First-principles data

Ca6In2O (space group Fm-3m) by SevenNet-0 (machine-learned potential) => volume per atom 28.5 Å^3/atom
ordered HfTe0.75Se1.25 (space group Pm) by r2SCAN meta-GGA => volume per atom 27.9 Å^3/atom
TiRu4NiAl2 (space group R-3m) by r2SCAN meta-GGA => volume per atom 13.2 Å^3/atom
B20 manganese monogermanide, all spins aligned parallel by r2SCAN meta-GGA (remark: doubtful) => volume per atom 13.8 Å^3/atom
Pb2Sn2HgS5 (space group Cm), Cm ordering, 62% unlike pairs by r2SCAN meta-GGA => volume per atom 26.0 Å^3/atom
ScV2B6 (space group P63/mmc) by AM05 => volume per atom 8.3 Å^3/atom
TiAuAl (space group P63/mmc) by HSE06 hybrid DFT => volume per atom 16.2 Å^3/atom
Nb2TiCrN4 (space group Imma) by r2SCAN meta-GGA => volume per atom 10.0 Å^3/atom
C32H30O8S2 (space group P-1), pressurized to 2 GPa by HSE06+D3(BJ) => volume per atom 8.6 Å^3/atom [measured: C32H30O8S2 (P-1) at ambient pressure: volume 9.78 Å³/atom (100 K, diffraction)]
carbon ditelluride (CTe2) (space group P42/mnm), pressurized to 2 GPa by r2SCAN+D3(BJ) => volume per atom 30.8 Å^3/atom
RbBaRhF6 (space group F-43m) by HSE06 hybrid DFT => volume per atom 16.1 Å^3/atom
AuInSe2 (space group I-42d) by TM => volume per atom 27.3 Å^3/atom